With hybrid DFT (HSE06), we obtain for rhombohedral silver indium telluride (AgInTe2) (R3m) a density of electronic states g(E) within roughly 0.2 eV on either side of the Fermi level of 0.063 states/eV per atom.
With optB88-vdW, we obtain for CdO (F-43m) (at 6 GPa) a volume of 16.1 A^3/atom. Experimentally, CdO (Fm-3m) at ambient pressure has a volume of 12.94 Å³/atom (diffraction).
Calculations on orthorhombic Sr2IrGe (Amm2) with rev-vdW-DF2 yield a ΔEf of -0.41 eV/atom.
Calculations on tetragonal Sr2Se3 (I41md) (external pressure of 1 GPa) with DFT-PBEsol yield a calculated Eg of 0.16 eV.
With DFT (r2SCAN), we obtain for CuAl2-type CuIn2 (I4/mcm) a volume of 19.5 A^3/atom.
With DFT-PBEsol, we obtain for rhombohedral YNaSTe (R3m) (remark: without LO-TO splitting) a top zone-centre optical mode of 250 cm-1.
With DFT (r2SCAN), we obtain for orthorhombic Nb2VMn3Al6 (Imm2) (remark: doubtful) an orientationally averaged effective hole mass (harmonic average) of 0.556 mₑ.
With DFT-PBEsol, we obtain for CuAl2-type Ta2Ni ((100) in-plane biaxial strain of +2%, no out-of-plane cell relaxation) a calculated Eg of 0.00 eV. In experiments on unstrained Ta2Ni (C16, I4/mcm), the band gap is 0 eV (a metal, no gap).